Calculated properties

2H-SiC (space group P63mc, hexagonal), (10-10)-oriented surface, film thickness: 13.3 Å, termination: H by GGA-PBE -> E_vac − E_CBM 2.3 eV
RbKCl2 (space group R-3m), (11-20) surface, 11.3 Å film by PBE+D3(BJ) -> E_vac − E_CBM 1.4 eV
NbSe2Br2 (space group P-1, triclinic), nanosheet, layer count 1 by LDA -> E_vac − E_CBM 4.4 eV
SnSSe (space group P3m1), sheet, 3 layers by HSE06@PBE (remark: doubtful) -> E_vac − E_CBM 5.0 eV
B1 CaSe, (0 0 1)-oriented surface, slab thickness = 11.8 Å by r²SCAN -> E_vac − E_CBM 2.4 eV [experiment: CaSe (Fm-3m): electron affinity = 2.32 eV (temperature dependence of conductivity and thermionic emission)]
WSSe (space group Pm, monoclinic), nanosheet, layer count 1 by optB88-vdW (remark: doubtful) -> E_vac − E_CBM 3.4 eV
Sc2InN3 (space group I4/mmm, tetragonal), (1 1 0)-oriented surface, slab thickness = 4.5 Å by GGA-PBE -> E_vac − E_CBM 3.0 eV
TlGaSe2 (space group I4/mcm, tetragonal), (1 0 0)-oriented surface, slab thickness = 3.9 Å by GGA-PBEsol -> E_vac − E_CBM 4.4 eV